Computed values

CuAlTe2 (copper aluminum ditelluride) (space group R3m), +4.5% uniaxial strain along [1-100] by rev-vdW-DF2 (remark: without LO-TO splitting) => ω_max(Γ) 339 cm-1
Hf2SnSe6 (space group P-3m1) by rev-vdW-DF2 (remark: without LO-TO splitting) => ω_max(Γ) 253 cm-1
CsAg2Br3 (space group Immm) by HSE06 (remark: without LO-TO splitting) => ω_max(Γ) 138 cm-1
V4ZnInN2 (space group P-6m2) by SevenNet-0 (machine-learned potential) (remark: without LO-TO splitting) => ω_max(Γ) 453 cm-1
CSi3 (space group P3m1) by SevenNet-l3i5 (machine-learned potential) (remark: doubtful: it relaxed to a cell whose proportions differ from the given one's by over 8%; without LO-TO splitting) => ω_max(Γ) 763 cm-1
Sr2CdAsSb (space group Cmc2_1) by HSE06 (remark: without LO-TO splitting) => ω_max(Γ) 166 cm-1
SnGeC4 (space group P3m1) by r2SCAN (remark: without LO-TO splitting) => ω_max(Γ) 1219 cm-1
L12 NbRh3 by WC (remark: without LO-TO splitting) => ω_max(Γ) 218 cm-1
Cs4BaSr3Bi4 (space group I-42m), -0.8% biaxial strain in the (001) plane by PBEsol (remark: without LO-TO splitting) => ω_max(Γ) 133 cm-1
AgSnCl3 (space group P1) by SevenNet-l3i5+D3(BJ) (machine-learned potential) (remark: without LO-TO splitting) => ω_max(Γ) 234 cm-1
CaYSe2 (space group P4/mmm) by PET-OMAD-S (machine-learned potential) (remark: without LO-TO splitting) => ω_max(Γ) 234 cm-1
PdAuZn (space group I4mm), +2.25% biaxial strain in the (001) plane, other dimensions held by PET-OMAD-S (machine-learned potential) (remark: without LO-TO splitting) => ω_max(Γ) 180 cm-1
Ba2HFCl2 (space group P-4m2) by vdW-DF2 (remark: without LO-TO splitting) => ω_max(Γ) 818 cm-1
PtNi5 (space group P-6m2), +1.5% biaxial strain in the (0001) plane, other dimensions held by PBEsol (remark: without LO-TO splitting) => ω_max(Γ) 279 cm-1
CoPd3 (space group P4/mmm) by HSE06 (remark: without LO-TO splitting) => ω_max(Γ) 239 cm-1
Ge2S3Se (space group Pm), -2% biaxial strain in the (100) plane by r²SCAN+rVV10 (remark: without LO-TO splitting) => ω_max(Γ) 396 cm-1
WHfSi2 (space group P21/m) by PET-OMat-S (machine-learned potential) (remark: without LO-TO splitting) => ω_max(Γ) 441 cm-1
CaLaIrZn (space group Amm2) by PBEsol (remark: without LO-TO splitting) => ω_max(Γ) 200 cm-1
δ-AuSn (space group P6_3/mmc), -1% uniaxial strain along [0001] by GAM (remark: without LO-TO splitting) => ω_max(Γ) 129 cm-1
CsMgAgSe2 (space group Cmme) by r2SCAN (remark: without LO-TO splitting) => ω_max(Γ) 342 cm-1
ZnGeTe2 (space group P3m1) by rev-vdW-DF2 (remark: without LO-TO splitting) => ω_max(Γ) 179 cm-1
HfZrCo2Zn (space group Imm2) by MACE-MPA-0 (machine-learned potential) (remark: without LO-TO splitting) => ω_max(Γ) 248 cm-1
Al2Ga2SbAs3 (space group Pmm2), +1.5% biaxial strain in the (001) plane, other dimensions held by r2SCAN (remark: without LO-TO splitting) => ω_max(Γ) 364 cm-1
MnP-type NiSi (space group Pnma), +2% biaxial strain in the (100) plane by PBEsol (remark: without LO-TO splitting) => ω_max(Γ) 397 cm-1; vs experimental value: NiSi (Pnma): highest zone-centre phonon = 398 cm⁻¹ (film, Raman scattering at room temperature)
BaMgIn3 (space group I-4m2) by HSE06 (remark: without LO-TO splitting) => ω_max(Γ) 191 cm-1
EuIrGe2 (space group R-3m) by r2SCAN (remark: doubtful: differences from other cells or methods may come from unequal k-meshes, smearings or other settings; without LO-TO splitting) => ω_max(Γ) 210 cm-1
In2Ga2AsP3 (space group P3m1), on the lattice of In2Al2AsP3 by HSE06 (remark: without LO-TO splitting) => ω_max(Γ) 370 cm-1
CaZrP2 (space group R-3m) by LDA (remark: without LO-TO splitting) => ω_max(Γ) 333 cm-1
Sn8PbSi (space group I-4) by HSE06 (remark: without LO-TO splitting) => ω_max(Γ) 320 cm-1
YNiSi (space group P6_3/mmc) by HSE06 (remark: without LO-TO splitting) => ω_max(Γ) 361 cm-1
Ga3Al3P4Bi2 (space group Pmm2) by r2SCAN (remark: without LO-TO splitting) => ω_max(Γ) 435 cm-1
BaSrCuAs2 (space group Cmc2_1), +4.5% shear strain between [001] and [010] by PET-MAD-S 1.6 (machine-learned potential) (remark: doubtful: it relaxed to a cell whose proportions differ from the given one's by over 8%; without LO-TO splitting) => ω_max(Γ) 220 cm-1